DFT results

Formula & Symmetry & Case & Method & Remark & Result & experimental value \\
\hline
ordered Sc$_{0.5}$In$_{0.5}$N & P3m1 & (0001)-plane biaxial strain: -2% & revPBE+D3(BJ)-ATM & - & E$_{strained}$ − E$_{unstrained}$ 8.075 meV/atom; mean in-plane stress σ$_{∥}$ (positive = tensile) -4.479 GPa & - \\
GeSi3C3Sn & R3m & -0.5% uniaxial strain along [1-100] & PBEsol & - & average transverse strain 0.099 % & - \\
ordered InSb$_{0.25}$As$_{0.75}$ & P-43m & (001)-plane biaxial strain: +2% & PBEsol & - & computed band-gap energy 0.0 eV & - \\
strontium indium cobalt oxide SrInCoO$_{4}$ & P-6 & - & r²SCAN & - & maximum atom-resolved spin moment 3.030 Bohr magnetons & - \\
europous oxide & Fm-3m & - & PBE+U & - & net magnetic moment μ 3.5 μB/atom & saturation moment per atom 3.4 μB (NaCl type, 0 K) \\
Zn$_{4}$PTe$_{2}$Br & Pmm2 & - & PBE & - & formation energy -0.4 eV/atom & - \\
indium gallium oxide InGaO$_{3}$ & I4/mcm & - & HSE06@PBE & - & computed direct band gap 1.812 eV & InGaO3 (β-Ga2O3 type, C2/m): band gap 3.3 eV (approximate) \\
vanadium(IV) oxide & Fm-3m & - & PET-OMat-S (machine-learned potential) & - & relative energy E$_{rel}$ (reference: I4/m structure) 157.2 meV/atom & - \\
potassium iron cobalt fluoride K$_{3}$FeCo$_{2}$F$_{9}$ & P6$_{3}$/mmc & - & PBE+U & - & net magnetic moment μ 0.7 μB/atom & - \\
zirconium titanium nitride Zr$_{2}$TiN$_{3}$ & Immm & - & PBE & - & N(E) within ~0.2 eV of E$_{F}$ 0.390 states/eV per atom & - \\
sodium platinum oxide Na$_{2}$PtO$_{3}$ & Fddd & - & PBE & doubtful: the k-points may have missed a band edge, or a crossing of bands & average electron effective mass 1.75 m₀ & - \\
TaSiC$_{2}$ & P3m1 & - & PBEsol & - & V/N 12 Å³ per atom & - \\
niobium iron antimonide half-Heusler & - & - & LDA & - & V/N 17 Å³ per atom & - \\
η2-AlCu & - & (001)-plane biaxial strain: +1% & PBEsol & - & computed band-gap energy 0.0 eV & unstrained AlCu (C2/m): band gap 0 eV (metallic, no gap) \\
α-ZrNCl & Pmmn & - & GW (G0W0 from PBE) & - & computed direct band gap 2.960 eV & ZrNCl (R-3m): smallest direct gap 3.4 eV (at an unstated temperature, by optical absorption) \\
magnesium iron oxide MgFeO$_{3}$ & R-3 & (0001)-plane biaxial strain: +2% & PBE & doubtful: the average over energy may be far from the value at the Fermi level itself, and can even change the other way & N(E) within ~0.2 eV of E$_{F}$ 0.595 states/eV per atom & - \\